Computed values

[PET-MAD-S 1.6 (machine-learned potential)] Sn3As4 (P63/m): volume = 33.0 Å³ per atom
[MACE-MPA-0 (machine-learned potential)] Ni3CoGeSi3 (Pm), at 1.5 GPa: volume = 12.2 Å³ per atom
[PET-OMAD-S (machine-learned potential)] MoTaN (R3m): volume = 12.4 Å³ per atom [experiment: MoTaN (P4/nmm): volume = 12.34 Å³/atom (diffraction)]
[LDA] Hf2SSe3 (P3m1): volume = 22.6 Å³ per atom
[GGA-PBEsol] Zr3TiO8 (Amm2), at 8 GPa: volume = 10.4 Å³ per atom
[PW91] CsMn2P2 (I4/mmm), +0.8% biaxial strain in the (001) plane: volume = 21.8 Å³ per atom [experiment: unstrained CsMn2P2 (I4/mmm): volume = 23.87 Å³/atom (diffraction)]
[SevenNet-0 (machine-learned potential)] Sn2ZrGeO8 (I-4): volume = 11.3 Å³ per atom
[GFN1-xTB (tight binding)] SnSi2Ge3 (P3m1): volume = 24.6 Å³ per atom
[r²SCAN+rVV10] PtP2 (platinum diphosphide) (P-3m1): volume = 14.8 Å³ per atom [experiment: PtP2 (Pa-3): volume = 15.40 Å³/atom (diffraction)]
[optB88-vdW] InSb (indium antimonide): volume = 36.8 Å³ per atom [experiment: volume = 34.12 Å³/atom (diffraction)]
[SevenNet-0 (machine-learned potential)] Nb3Mo2CN4 (Amm2), -1.5% biaxial strain in the (001) plane: volume = 10.7 Å³ per atom
[r²SCAN] IrLaGe3 (I4mm), -1% biaxial strain in the (001) plane: volume = 19.7 Å³ per atom
[r²SCAN] Nb5TaN6 (Imm2), -2% uniaxial strain along [001]: volume = 10.7 Å³ per atom
[r²SCAN] AgAl (Cmmm), at 5 GPa: volume = 16.0 Å³ per atom [experiment: AgAl (R-3m) at ambient pressure: volume = 17.18 Å³/atom (diffraction)]
[PET-MAD-S 1.6 (machine-learned potential)] NiPtGeSi (Pmn21): volume = 14.3 Å³ per atom
[GFN1-xTB (tight binding)] HfTi3O8 (C2/m): volume = 9.7 Å³ per atom